Computed values

## Pd$_4$Si (space group Cmmm)
PBEsol results
volume: 15 Å³ per atom

## ordered In$_{0.2}$Al$_{0.8}$N (space group Imm2)
PBEsol results
volume: 11 Å³ per atom

## cubic titanium(IV) sulfide
OFR2 results
volume: 19 Å³ per atom
experimental value: TiS2 (C2/m): volume 39.12 Å³/atom (diffraction)

## PdSb2 (space group Pnnm)
revTPSS results
volume: 23 Å³ per atom
experimental value: PdSb2 (Pa-3): volume 22.45 Å³/atom (diffraction)

## Pt$_2$CuIn (space group Pmmm)
AM05 results
volume: 15 Å³ per atom

## 1T-hafnium(IV) selenide
r2SCAN+D3(BJ) results
volume: 25 Å³ per atom

## La$_2$CdCuSi$_2$ (space group P-6m2)
r2SCAN+D4 results
volume: 23 Å³ per atom

## P$_2$Te (space group P2$_1$/m)
rev-vdW-DF2 results
volume: 24 Å³ per atom

## Pt2CuLi (space group Pmmm)
r2SCAN+SOC results
volume: 13 Å³ per atom

## Ta$_4$CuAu$_2$ (space group Cmmm)
HSE06 results
volume: 17 Å³ per atom

## BaSrBiF (space group P4/nmm)
PBEsol results
volume: 32 Å³ per atom

## SnPbGe$_3$Si$_3$ (space group Pm), -0.8% biaxial strain in the (001) plane
GFN1-xTB (tight binding) results
volume: 26 Å³ per atom

## TaNbMo2 (space group P4/mmm)
PET-OMAD-S (machine-learned potential) results
volume: 16 Å³ per atom

## AuAl (space group P6/mmm)
EAM (force field) results
volume: 20 Å³ per atom

## Li$_4$ZnCuAl$_2$ (space group Cmmm)
PBEsol results
volume: 14 Å³ per atom

## ordered Hf$_{0.2}$Zr$_{0.8}$Se$_2$ (space group P-3m1), +1% uniaxial strain along [11-20]
r2SCAN+rVV10 results
volume: 26 Å³ per atom

## Lu$_2$Hf$_2$O$_5$Se$_2$ (space group I4/mmm)
r2SCAN results
volume: 17 Å³ per atom

## Cd$_2$TiSe$_2$S$_2$ (space group Fmm2)
HSE06 results
volume: 28 Å³ per atom

## GaAl2As3 (space group Cmc21)
r2SCAN+D3(BJ)-ATM results
volume: 23 Å³ per atom

## Ga$_2$BAs$_3$ (space group Imm2)
PET-MAD-S 1.6 (machine-learned potential) results
volume: 19 Å³ per atom

## PbSe$_2$ (lead diselenide) (space group I4/mcm)
LDA results
volume: 25 Å³ per atom

## NaBaBi (space group F-43m)
PET-OMat-S (machine-learned potential) results
volume: 44 Å³ per atom
experimental value: NaBaBi (P-62m): volume 36.16 Å³/atom (diffraction)

## AuGaS$_2$ (space group R-3m)
HSE06 results
volume: 20 Å³ per atom

## Sc$_2$Se$_3$ (scandium sesquiselenide) (space group Pnma)
HISS results
volume: 21 Å³ per atom